Computed values

[r²SCAN+rVV10] triclinic CuInO(AsO4) in No. 2: total magnetic moment per atom = 0.00 μ_B/atom
[r²SCAN+rVV10] monoclinic Be2Sn2As3P in No. 5, (111) face (remark: may be polar): specific surface energy = 1.04 J m-2
[r2SCAN] hexagonal WOs3 in No. 187: volume = 14.5 Å^3/atom
[r2SCAN] hexagonal HfFeSi in No. 189: shear modulus of elasticity = 101 GPa, elastic modulus (E) = 249 GPa
[r2SCAN] tetragonal MgOs2O6 in No. 136, (110) face: work function Φ = 5.74 eV
[r2SCAN] La3Ga2P in Cmmm: shear modulus of elasticity = 31 GPa, elastic modulus (E) = 79 GPa
[r²SCAN+rVV10] monoclinic Pb3Se4 in No. 3: ΔEf = -0.56 eV/atom
[r²SCAN+rVV10] orthorhombic NiGaAlS4 in No. 74: ΔEf = -0.92 eV/atom
[r²SCAN+rVV10] Co2FeSi in Fm-3m, (331) surface: specific surface energy = 2.91 J m-2
[r2SCAN] tetragonal NbB in No. 141: shear modulus of elasticity = 201 GPa, elastic modulus (E) = 485 GPa
[HSE06] orthorhombic AgInS2: computed minimum vertical gap between the valence and conduction bands = 1.66 eV, density ρ = 4.79 g/cm³, energy above the convex hull of competing phases = -63 meV per atom [measured: band gap = 2.01 eV (10 K, photoluminescence); AgInS2 (chalcopyrite, I-42d): density = 5 g/cm³ (X-ray)]
[r2SCAN] CaMgBe4P4 in I-4m2: volume = 15.9 Å^3/atom